the study of adsorption in the RPA (on RPBE's orbitals and r2SCAN's structures) run on Zr2IrAu3(100) surface (Amm2), sites: 2 finished: CO adsorption energy E_ads calculated within the random-phase approximation (RPA) = -1.60 eV, RPA energy of CO bound to a single surface atom minus that at its lowest-energy other site = 0.07 eV
HSE06 run on Ca2P2Se6 (P2_1/c) finished: cell volume per atom = 25.4 Å^3/atom; vs measured: volume 24.90 Å³/atom (diffraction)
r²SCAN run on Pb2ZrTcO6 (P2_1/c) finished: maximum on-site magnetic moment = 1.66 Bohr magnetons, magnetic polarization J = 0.00 T, energy advantage of parallel spin alignment over the best alternative arrangement = -50 meV per magnetic atom
HSE06 with spin-orbit coupling where it matters, at 300 K run on gallium tantalate (GaTaO4) (I4_1md) finished: conduction-band DOS effective mass from HSE06 = 1.08 m_0
r2SCAN0 run on Ba24AuZr5O36 (P-1) finished: theoretical energy gap = 3.27 eV
r²SCAN run on Mg2GaB (P-3m1) finished: cell volume per atom = 15.8 Å^3/atom
r²SCAN run on La7Pt4Sn2 (I4cm) finished: theoretical energy gap = 0.00 eV
r2SCANh run on monoclinic calcium carbide-III finished: ΔE_f = -0.14 eV atom⁻¹; vs measured: CaC2 (C11, I4/mmm): formation enthalpy -59.8 kJ/mol (298 K)
r²SCAN run on MnSi2 (P4/mmm) finished: cell volume per atom = 12.8 Å^3/atom
r²SCAN run on Ba3SiO(001) surface (Pnma) finished: surface energy σ = 0.51 J/m²
r2SCAN+rVV10 run on FeTaSb7(BF4)7F36 (Pm) finished: shear modulus G = 10 GPa, Young's modulus = 25 GPa
r²SCAN run on CaZrSb2(10-14) surface (R-3m) finished: surface energy σ = 0.52 J/m²
r²SCAN run on Ca15PoS14 (P6_3/mmc) finished: total magnetic moment per atom = 0.00 μB per atom
r²SCAN run on Sc2Zr2Tl4C3 (P-3m1), (0001) surface finished: surface energy σ = 0.17 J/m²
r²SCAN run on Rb17CuC18O18N18 (C2) finished: calculated density = 3.21 g/cm3, E_hull (compound itself excluded from the hull) = 20 meV per atom, cohesive energy = 5.09 eV atom⁻¹
r²SCAN run on SrMgPt (P4/nmm) finished: theoretical energy gap = 0.00 eV
r²SCAN run on NaCo4Be2As2 (P4/mmm) finished: theoretical energy gap = 0.00 eV
r2SCAN+rVV10 run on Sr5Cd12SnAs12 (P-31m) finished: calculated density = 6.15 g/cm3, E_hull (compound itself excluded from the hull) = 14 meV per atom, cohesive energy = 2.85 eV atom⁻¹
r²SCAN run on Pt2Nb14N13 (P3m1) (remark: the magnetic order is undecided) finished: total magnetic moment per atom = 0.00 μB per atom
r2SCANh run on PbY8In7O24 (P-1) finished: total magnetic moment per atom = 0.00 μB per atom
r2SCAN+rVV10 run on NaPrTe2(0001) surface (R-3m) (remark: about 1.4 eV more on a face of like energy; 4f levels left out) finished: semi-local DFT ionization potential (IP) = 3.62 eV, electron affinity χ from a semilocal functional = 2.24 eV
HSE06 run on BaSi3O7 (P2_1/c) finished: theoretical energy gap = 6.66 eV
r²SCAN run on HgZn2O3(010) surface (Fdd2) finished: ionization potential = 5.70 eV
r²SCAN run on LaPd4B (Pnma), (101) surface finished: surface energy σ = 1.41 J/m²